DFT results

Within PET-OMat-S (machine-learned potential), TiSiO4 (Cmmm) (+1% biaxial strain in the (001) plane, other dimensions held) (remark: without LO-TO splitting) is found to have a highest phonon wavenumber at q = 0 (without LO–TO splitting) of 807 cm⁻¹.

ScInN2 (P3m1) (+0.75% biaxial strain in the (0001) plane) was studied in DFT-PBEsol (remark: without LO-TO splitting), where its highest phonon wavenumber at q = 0 (without LO–TO splitting) equals 553 cm⁻¹.

CuAu-ordered AlGaN2 (P-4m2) (-1% biaxial strain in the (001) plane) was studied in DFT-PBEsol (remark: without LO-TO splitting), where its highest phonon wavenumber at q = 0 (without LO–TO splitting) equals 700 cm⁻¹.

InAl2Sb3 (#156) (P = 4.5 GPa) was studied in DFT-PBEsol (remark: without LO-TO splitting), where its highest phonon wavenumber at q = 0 (without LO–TO splitting) equals 344 cm⁻¹.

CdMg2Bi2 (#164) was studied in DFT-r2SCAN (remark: without LO-TO splitting), where its highest phonon wavenumber at q = 0 (without LO–TO splitting) equals 207 cm⁻¹.

ordered Co2In0.5Ga0.5 (#187) was studied in MACE-MPA-0 (machine-learned potential) (remark: without LO-TO splitting), where its highest phonon wavenumber at q = 0 (without LO–TO splitting) equals 276 cm⁻¹.

ZnO (F-43m) was studied in DFT-PBE (remark: without LO-TO splitting), where its highest phonon wavenumber at q = 0 (without LO–TO splitting) equals 360 cm⁻¹. In experiments on ZnO (P63mc), the highest zone-centre phonon is 552 cm⁻¹ (the silent B1 mode, at 10 K, by inelastic neutron scattering, on a single crystal).

Within PET-OMAD-S (machine-learned potential), a two-dimensional (2D) nanosheet of MoSSe (isotropic in-plane strain of +2%) (remark: without LO-TO splitting) is found to have a highest phonon wavenumber at q = 0 (without LO–TO splitting) of 413 cm⁻¹.

A two-dimensional (2D) nanosheet of HfSeTe (isotropic in-plane strain of +2.4%) was studied in PET-OMAD-S (machine-learned potential) (remark: without LO-TO splitting), where its highest phonon wavenumber at q = 0 (without LO–TO splitting) equals 198 cm⁻¹.

Within SevenNet-0 (machine-learned potential), PtNi7Si4 (Pmm2) (remark: without LO-TO splitting) is found to have a highest phonon wavenumber at q = 0 (without LO–TO splitting) of 421 cm⁻¹.

LiRhAl2 (#225) (biaxial ε_∥ = +2%, (001) plane) was studied in DFT-PBE (remark: without LO-TO splitting), where its highest phonon wavenumber at q = 0 (without LO–TO splitting) equals 438 cm⁻¹.

ordered AlP0.5Sb0.5 (#156) (under uniaxial strain of -1.5% in the [11-20] direction) was studied in PET-OMAD-S+D3(BJ) (machine-learned potential) (remark: without LO-TO splitting), where its highest phonon wavenumber at q = 0 (without LO–TO splitting) equals 417 cm⁻¹.

Within DFT-PBEsol, ordered Sc0.5Ga0.25Al0.25N (#123) (remark: without LO-TO splitting) is found to have a highest phonon wavenumber at q = 0 (without LO–TO splitting) of 723 cm⁻¹.

B1 PbTe (biaxial ε_∥ = +2%, (001) plane) was studied in DFT-PBEsol (remark: without LO-TO splitting), where its highest phonon wavenumber at q = 0 (without LO–TO splitting) equals 46 cm⁻¹. Measurements on unstrained PbTe (rock salt, Fm-3m) find a highest zone-centre phonon of 18 cm⁻¹ (5 K, optical spectroscopy).

Within DFT-PBE, Ga (#64) ((100) plane strained biaxially by +3.6%, remaining dimensions unchanged) (remark: without LO-TO splitting) is found to have a highest phonon wavenumber at q = 0 (without LO–TO splitting) of 195 cm⁻¹. As measured, unstrained Ga (Cmce) has a highest zone-centre phonon of 246 cm⁻¹ (Raman scattering).

Within DFT-PBEsol, Ga3AsSb2 (I-4m2) (on the lattice of In3AsSb2) (remark: without LO-TO splitting) is found to have a highest phonon wavenumber at q = 0 (without LO–TO splitting) of 188 cm⁻¹.